Compound & Space group & Case & Theory & Result & measured \\
\hline
MoSSe & No. 164 & - & LDA & K$_{0}$ 55 GPa & - \\
CdGa2O4 & Cc & - & PBE & theoretical band gap E$_{g}$ 0.8 eV & CdGa2O4 (Fd-3m): band gap = 3.5 eV (powder, diffuse reflectance) \\
Li$_{4}$CaN$_{2}$ & No. 141 & - & PW91 & theoretical band gap E$_{g}$ 1.4 eV & - \\
Cs2LiVO4 & Cmc21 & -1% biaxial strain in the (001) plane & r2SCAN & theoretical band gap E$_{g}$ 4.5 eV & Cs2LiVO4 (Cmc21): optical gap = 3.7 eV (at an unstated temperature, by diffuse reflectance, on a polycrystalline sample) \\
NbCo2Al & P4/mmm & - & SevenNet-l3i5 (machine-learned potential) & volume per atom 13 Å³ per atom & - \\
cubic K2SnBr6 & Fm-3m & - & PET-OMAD-S (machine-learned potential) & enthalpy of formation -1.3 eV atom⁻¹ & K2SnBr6 (P21/c): formation enthalpy = -1214 kJ/mol, or -1.398 eV per atom (at 298 K, by solution calorimetry) \\
TaWS$_{4}$ & - & 2D sheet & PBEsol & DOS within ~0.2 eV of E$_{F}$ 0.411 states/eV per atom & - \\
Li2VSe2 & P-4m2 & spins alternating (001) planes & PBEsol & net spin moment 0.0 μ_B/atom & - \\